Calculated properties

| Compound | Space group | Case | Theory | Result | observed |
|---|---|---|---|---|---|
| intermetallic LaPdCuGa2 | P4/nmm | (102) surface plane | DFT (r2SCAN) | surface energy 1.2 J/m² | - |
| Ti3Co5 | Im-3m | - | DFT (r2SCAN) | volume 13 Å³ per atom | - |
| titanium monoantimonide | P6_3/mmc | - | DFT (r2SCAN) | shear modulus 47 GPa; Young's modulus 119 GPa | - |
| EuIr2Si2 (europium iridium silicide) | I4/mmm | (105) surface plane | DFT (r2SCAN) | surface energy 1.6 J/m² | - |
| sodium monouranate | Pccn | - | r2SCANh | net magnetic moment 0.0 μB per atom | - |
| Sc2O3 | R-3c | - | DFT (r2SCAN) | shear modulus 89 GPa; Young's modulus 231 GPa | Sc2O3 (Ia-3): shear modulus 90.5 GPa (on a polycrystal), Young's modulus 228 GPa (polycrystal, 99.8% dense, ultrasonic pulse-echo) |
| Ra2CoSi2O7 | C2/c | - | r2SCAN+U | largest atomic moment 2.53 μB; magnetisation 0.00 T; lead of parallel spins over the best other order -2 meV per magnetic atom | - |
| orthorhombic magnesium silicon nitride | - | - | DFT (r2SCAN) | energy given off on taking up O2 6.92 eV per molecule; mass that the first step takes up as O2 19.9 % | - |